According to r2SCAN, K2GaBO4 [F-43m] has a calculated band-gap energy of 4.21 eV.

According to r2SCAN, Cs6CuAgO2 [P-6m2] (-1% biaxial strain in the (0001) plane) has a calculated band-gap energy of 1.73 eV.

According to HSE06@PBE, InAlO3 [P63/mmc] (-1.5% biaxial strain in the (0001) plane) has a calculated band-gap energy of 4.16 eV.

At the HSE06 level, alpha-mercury sulfide shows a calculated band-gap energy of 2.18 eV. In the lab, it shows a band gap of 2.03 eV (α, direct).

According to vdW-DF2, TiNi [P4/nmm] has a calculated band-gap energy of 0.00 eV. In experiments on TiNi (austenite, Pm-3m), the band gap is 0 eV (metallic, no gap).

According to GLLB-SC, NaAlTe2 [I4/mcm] (biaxially strained by -1.5% in the (001) plane, cell otherwise fixed) has a calculated band-gap energy of 2.58 eV.

According to B3LYP, alpha-gallium nitride has a calculated band-gap energy of 3.64 eV. Experiment gives GaN (P63mc) a band gap of 3.44 eV (2H, direct).

According to PBE+SOC, PbAlGeH [P3m1] (+3% strain along the [0001] axis, no transverse cell relaxation) has a calculated band-gap energy of 0.00 eV.

At the PBEsol level, GaNbC2 [P63mc] (lattice fixed to that of GaVC2) shows a calculated band-gap energy of 0.00 eV.

At the TPSS level, 8H-zinc sulfide shows a calculated band-gap energy of 2.37 eV. As measured, ZnS (P63mc) has a band gap of 3.83 eV (8H).

At the HSE06@PBE level, Na4Mg2SeS3 [Fmm2] shows a calculated band-gap energy of 3.60 eV.

At the r2SCAN0 level, CaMgNH [I41md] (+1.5% biaxial strain in the (100) plane) shows a calculated band-gap energy of 3.63 eV.

At the LDA level, hexagonal cadmium telluride (-1% biaxial strain parallel to (0001)) shows a calculated band-gap energy of 0.73 eV. In the lab, CdTe (P63mc) shows a band gap of 1.47 eV (film, UV-Vis absorption).

According to GW (G0W0@PBE), 1T-tin diselenide (+1% strain applied along the [1-100] axis) has a calculated band-gap energy of 0.66 eV. As measured, unstrained SnSe2 (CdI2 type (C6), P-3m1) has a band gap of 1.0 eV (indirect).

According to HSE06@PBE, Rb3Ge3Br2ClI6 [Cm] has a calculated band-gap energy of 0.95 eV.

At the PBEsol level, silica (SiO2) [Fddd] (-0.5% strain applied along the [100] axis) shows a calculated band-gap energy of 5.61 eV. Experiment gives unstrained SiO2 (amorphous, fused silica) a band gap of 8.9 eV.